Calculated properties

Formula, Space group, System, experiment, Method, Result
TiY10B16O3, "P-3m1, no. 164", -, -, GGA-PBEsol, G 153 GPa; Young's modulus 357 GPa
TaTi2N2, "Cmc2_1, no. 36", -, -, r²SCAN, average volume per atom 11.5 Å³/atom
V3Mg5O8, "R-3m, no. 166", -, -, r²SCAN+U, bulk modulus B 173 GPa
VCoN2, "Pna2_1, no. 33", -, -, r²SCAN, maximum on-site magnetic moment 1.98 μB; μ_0M 0.54 T; absolute value of the spin polarization at E_F 100 %; E(lowest non-FM order) − E(FM) 12.7 meV per magnetic atom
Al5GaMn3, "P4/nmm, no. 129", -, -, r²SCAN, average volume per atom 14.3 Å³/atom
Ru2MnO6, "P4_2/mnm, no. 136", -, -, r²SCAN, calculated E_g (direct) 0.46 eV
NbNaO3, "P6_3/mmc, no. 194", -, NbNaO3 (Pbcm): volume = 11.88 Å³/atom (diffraction), r²SCAN, average volume per atom 13.8 Å³/atom
MnNi2GeO6, "P1, no. 1", -, -, r²SCAN+U, formation energy per atom -1.58 eV atom⁻¹
Nb2Sr3CS4, "Pm, no. 6", -, -, r²SCAN, formation energy per atom -1.74 eV atom⁻¹
MnNi2Ga3, P-3m1, (10-10) surface, -, r²SCAN, surface energy 1.23 J/m2
ScIrS3, R-3m, -, -, r²SCAN+rVV10, calculated density 5.72 g/cm3; formation energy ΔE_cp relative to the most competing phases 135 meV/atom; cohesive energy 5.44 eV atom⁻¹
VAlBeO4, "Pnma, no. 62", -, -, r²SCAN+U, G 136 GPa; Young's modulus 339 GPa
Zn2IrSb, "P2_1, no. 4", -, -, r²SCAN+rVV10, formation energy per atom -0.22 eV atom⁻¹
NiGeRuO5, "I4/mmm, no. 139", -, -, r²SCAN+U, formation energy per atom -1.26 eV atom⁻¹
Cd3CoFeCr7S16, P63mc, -, -, r²SCAN, G 36 GPa; Young's modulus 94 GPa
Al2GaMnAs4, "I-42m, no. 121", -, -, r²SCAN, total magnetic moment per atom 0.50 μB per atom
Ga2ZnS4, "Imma, no. 74", -, Ga2ZnS4 (phase not stated): density = 3.8 g/cm³ (defect chalcopyrite structure uncertain), r²SCAN, calculated density 4.35 g/cm3; formation energy ΔE_cp relative to the most competing phases 282 meV/atom; cohesive energy 3.32 eV atom⁻¹
CuNiV2, "P4/nmm, no. 129", -, -, r²SCAN, total magnetic moment per atom 0.00 μB per atom
DyV2O4, Fddd, -, -, r²SCAN+U, current spin polarization along the optimal direction 0.00 %; largest altermagnetic splitting between spin-up and spin-down bands 0.00 eV; average AM spin splitting 0.000 eV; energy of the lowest non-altermagnetic order relative to the lowest altermagnetic order -0.9 meV per magnetic atom
ScNi5, P6/mmm, -, volume = 12.34 Å³/atom (diffraction), r²SCAN, average volume per atom 12.5 Å³/atom
HgLi2S2, "I4/mmm, no. 139", -, -, r²SCANh, calculated E_g (direct) 4.11 eV; calculated density 3.50 g/cm3; formation energy ΔE_cp relative to the most competing phases 23 meV/atom
orthorhombic V2O5, "Pmmn, no. 59", -, -, r²SCAN+U+rVV10, total magnetic moment per atom 0.00 μB per atom
GaMn2Zr3N, "Fd-3m, no. 227", -, -, r²SCAN, G 92 GPa; Young's modulus 222 GPa
Zn3MgO4, "I4/mmm, no. 139", -, -, r²SCAN, formation energy per atom -1.90 eV atom⁻¹
Pd4S, P-421c, -, -, r²SCAN+DMFT at 600 K with a fixed double counting, magnetic-ion share of the DMFT DOS at the gap edge where that share is smaller (0 if gapless or if a wide band sets the gap) 0.00 %
In5C3, "P-3m1, no. 164", -, -, r²SCAN, total magnetic moment per atom 0.00 μB per atom
Nb2SeO6, "Cmm2, no. 35", -, -, r²SCAN+rVV10, formation energy per atom -2.28 eV atom⁻¹
Ru2Sm2Ce, "C2/c, no. 15", -, -, r²SCAN, formation energy per atom -0.38 eV atom⁻¹
Tc4Ni3LaO12, "Im-3, no. 204", "double counting: following, bands: r2scan, kelvin: 600", -, r²SCAN+DMFT at 600 K, magnetic-ion share of the DMFT DOS at the gap edge where that share is smaller (0 if gapless or if a wide band sets the gap) 0.00 %
TiScMnO5, "P2_1/c, no. 14", -, -, r²SCAN+U, formation energy per atom -3.10 eV atom⁻¹
Ga4Fe8WV3, "Pm-3m, no. 221", -, -, r²SCAN, G 99 GPa; Young's modulus 247 GPa
GaCo2Ge, "Fm-3m, no. 225", -, -, r²SCAN, calculated density 9.17 g/cm3; formation energy ΔE_cp relative to the most competing phases 87 meV/atom; cohesive energy 4.10 eV atom⁻¹; DOS at E_F 0.31 per eV per atom